DFT results

The (100) surface of CaMnOS in Cmc21 (9.4 Å film) was studied in PBEsol+DMFT (remark: not the ground state), where its largest lasting magnetic moment of any d shell in the paramagnetic regime equals 4.809 Bohr magnetons and its largest instantaneous d-shell magnetic moment equals 4.829 Bohr magnetons.
Within r2SCAN, a (10-10)-oriented surface of Pt2AuCu in R-3m (8.0-Å-thick slab) is found to have a surface energy per unit area of 1.72 J m⁻².
A Ni atom occupying a Ti lattice site in TiS3 (titanium trisulfide) in P21/m (1 of 8 replaced) was studied in HSE06, where its calculated maximum bandgap in the neighbourhood of the Fermi energy equals 0.732 eV and its calculated E_LUMO − E_HOMO equals 0.732 eV. Experimentally, undoped TiS3 (P21/m) has an optical gap of 1.0 eV (rounded literature value).
Within SOGGA, a (010)-oriented surface of RbSbF3Br in P-1 (13.6-Å-thick slab) is found to have an electron affinity (EA) of 2.08 eV.